DFT results

formula & symmetry & case & expt. & functional & remark & result \\
\hline
AuNiSn & P-62m & +1.6% biaxial strain in the (11-20) plane & - & r2SCAN & - & (112̄0) out-of-plane strain -2.460 % \\
cubic perovskite CuLaO₃ & - & at 16 GPa & - & r2SCAN+SOC & - & density of states N(E) averaged over approximately EF ± 0.2 eV 0.203 states/eV per atom \\
Ca2InBi5 & I4/mmm & - & - & PBEsol+D3(BJ) & - & density of states N(E) averaged over approximately EF ± 0.2 eV 0.525 states/eV per atom \\
Mg2C & Fm-3m & -2.25% biaxial strain in the (001) plane, other dimensions held & - & PBEsol+D3(BJ) & - & calculated band gap 0.62 eV \\
alpha-CF₄ & C2/c, No. 15 & +1.5% biaxial strain in the (001) plane & - & r2SCAN+D3(BJ) & - & strain energy 0.246 meV/atom; mean in-plane stress σ∥ (positive = tensile) 0.212 GPa \\
MnTiSb₂ (manganese titanium antimonide) & P3̄m1, No. 164 & spins parallel & - & MS-B86bl & doubtful & cell volume per atom 21.3 A^3/atom \\
CaZn₇O₁₂ (calcium zinc oxide) & Im3̄, No. 204 & - & - & optPBE-vdW & - & cell volume per atom 10.8 A^3/atom \\
Sr₂FeNbO₆ (strontium iron niobium oxide) & Fm3̄m, No. 225 & - & - & r2SCAN & - & maximum atom-resolved spin moment 4.130 μB \\
intermetallic IrCoAl₂ & P4/mmm, No. 123 & - & - & TASK & - & density of states N(E) averaged over approximately EF ± 0.2 eV 0.200 states/eV per atom; ⟨vF⟩ 6.586 10⁵ m/s; spin polarization near EF 42.55 %; maximum atom-resolved spin moment 0.565 μB \\
intermetallic Y₃Zn₂Ga & P3̄m1, No. 164 & +2.4% biaxial strain in the (0001) plane & - & AM05 & - & density of states N(E) averaged over approximately EF ± 0.2 eV 0.908 states/eV per atom \\
K₃Ag₃As₂ (potassium silver arsenide) & R3̄m, No. 166 & - & volume 27.64 Å³/atom (diffraction) & PET-OMat-S (machine-learned potential) & - & cell volume per atom 29.0 A^3/atom \\
Hg₂Cd₂Se₃Te & R3m, No. 160 & - & - & OFR2 & doubtful: it includes the strain energy of another functional's geometry & ΔHf -0.41 eV/atom \\
LiAg2TaSe4 & I-4 & - & - & r2SCAN & - & calculated smallest direct gap 1.899 eV \\
intermetallic Pt₂CoNiAl₄ & P4mm, No. 99 & - & - & PBEsol & - & ΔHf -0.78 eV/atom \\
intermetallic CrRhNi₂ & F222, No. 22 & -1.2% biaxial strain in the (001) plane & - & mBEEF & - & magnetic moment per atom 0.15 μ_B/atom \\
Hf₂Nb₂B₃ (hafnium niobium boride) & C2/m, No. 12 & on the lattice of Hf2Nb2C3 & - & r2SCAN & - & mean NN distance 2.222 Å; average B-site bond length (6 nearest neighbors) 2.269 Å \\